{"formula": "Fe2RuNi", "sg": "P2/m", "xc": "DFT-PBEsol", "volume [Å³/atom]": 11}
{"formula": "HfPtSi", "sg": "No. 216", "experiment": "HfPtSi (Pnma): volume 15.91 Å³/atom (diffraction)", "xc": "DFT-PBEsol", "volume [Å³/atom]": 18}
{"formula": "In3AlN2Sb2", "sg": "No. 35", "case": "under an applied pressure of 1 GPa", "xc": "DFT (r2SCAN)", "volume [Å³/atom]": 22}
{"formula": "Pd2GeSi", "sg": "Pmc21", "xc": "MACE-MPA-0 (machine-learned potential)", "formation energy per atom [eV atom⁻¹]": -0.5}
{"formula": "C14 Laves phase NbFe2", "sg": "P63/mmc", "case": "-1.5% biaxial strain in the (0001) plane", "xc": "DFT-PBEsol", "remark": "doubtful", "volume [Å³/atom]": 12}
{"formula": "Sn2S2SeTe", "sg": "P3m1", "case": "+1.12% shear strain between [11-20] and [1-100]", "xc": "PBE+D3(BJ)", "density of states N(E) averaged over approximately EF ± 0.2 eV [states/eV per atom]": 0.238, "ΔE vs. the undeformed cell [meV per atom]": 0.194, "shear stress τ [GPa]": 0.235}
{"formula": "NiAsS3", "case": "two-dimensional (2D) nanosheet, with the lattice vectors of NiPS3", "xc": "DFT-PBE", "density of states N(E) averaged over approximately EF ± 0.2 eV [states/eV per atom]": 0.524, "spin polarization P close to the Fermi level [%]": 54.99, "maximum local spin moment [μ_B]": 0.656}
{"formula": "orthorhombic NiSi", "sg": "No. 62", "case": "-0.8% equibiaxial strain in (001)", "xc": "CHGNet 0.3.0 (machine-learned potential)", "ΔE vs. the undeformed cell [meV per atom]": 0.587, "mean in-plane stress σ∥ (positive = tensile) [GPa]": -1.004}
{"formula": "Sc2InN3", "sg": "No. 164", "case": "uniaxial [0001] strain of +2%", "xc": "DFT (r2SCAN)", "static dielectric constant ε0": 45}
{"formula": "TmFe2Co4Al6", "sg": "No. 71", "xc": "DFT-PBE", "volume [Å³/atom]": 14}
{"formula": "SrIn2Ag", "sg": "No. 123", "case": "+3% strain along [100], no Poisson relaxation", "xc": "PET-OMat-S (machine-learned potential)", "ΔE vs. the undeformed cell [meV per atom]": 3.696, "tension-positive uniaxial stress [GPa]": 1.435}
{"formula": "Cd3Hg3S5Te", "sg": "No. 156", "xc": "Stillinger-Weber (force field)", "remark": "without LO-TO splitting", "ω_max(Γ) [cm-1]": 366}
{"formula": "MgCd4ZnS6", "sg": "No. 156", "case": "+1.2% equibiaxial strain in (10-10)", "xc": "vdW-DF2", "CBM effective mass [m₀]": 0.16}
{"formula": "CaZnO2", "sg": "No. 115", "case": "-1.5% equibiaxial strain in (001)", "xc": "DFT-PBEsol", "remark": "without LO-TO splitting", "ω_max(Γ) [cm-1]": 475}
{"formula": "CrNiAs", "sg": "No. 189", "experiment": "net moment 0.37 μB/atom (at 4.2 K, from magnetisation, by an Arrott plot, on a polycrystal)", "xc": "DFT (LDA)", "magnetic moment [μB/atom]": 0.4}
{"formula": "α-NaS", "case": "+2.4% equibiaxial strain in (0001)", "xc": "GLLB-SC", "calculated smallest direct gap [eV]": 3.042}